First-principles data

* Zn2Hg2Se3Te [Pm]: Stillinger-Weber (force field) mean atomic volume 27 Å^3/atom
* AlCl3 [C2/m]: PET-MAD-S 1.6+D3(BJ) (machine-learned potential) mean atomic volume 22 Å^3/atom; vs observed: volume = 22.09 Å³/atom (diffraction)
* In2Ga3PSb4 [R3m]: PET-MAD-S 1.6 (machine-learned potential) mean atomic volume 30 Å^3/atom
* CoZnO2 [P3m1], P3m1-type order, 17% pairs of dissimilar atoms: PBE mean atomic volume 12 Å^3/atom
* MoCoGe [P-62m]: PBEsol mean atomic volume 13 Å^3/atom
* NiPd [P-3m1]: LDA mean atomic volume 12 Å^3/atom
* CdZnSn2O6 [R3], (10-10) biaxial strain, ε = -1.5%: SevenNet-l3i5 (machine-learned potential) mean atomic volume 13 Å^3/atom
* Ca2NiVO6 [P4/mmm]: SevenNet-0 (machine-learned potential) mean atomic volume 11 Å^3/atom